We ran LDA on a 2D form of InSb2S4Cl (space group C2/m) (layer number N = 1) and found that its theoretical energy band gap is 1.41 eV. Measurements on bulk InSb2S4Cl (C2/m) find a band gap of 1.8 eV (UV-vis diffuse reflectance).
When a neutral In-site vacancy in Al3In (space group I4/mmm) (supercell size: 36 atoms, chemical potential limit: In-rich) is calculated with MACE-MPA-0 (machine-learned potential), the ΔEf is 0.28 eV.
We ran SCAN on Ag4CaCdN2I2 (space group I4/mmm) (remark: doubtful: it includes the strain energy of another functional's geometry) and found that its ΔE_mix vs. P4/mmm Ag2CaNI and P4/mmm Ag2CdNI is -20.04 meV/atom.
When the (11-20) surface of In2ScAlAs4 (space group P3m1) (6.3 Å film) is calculated with PBEsol, the electron affinity χ is 4.11 eV.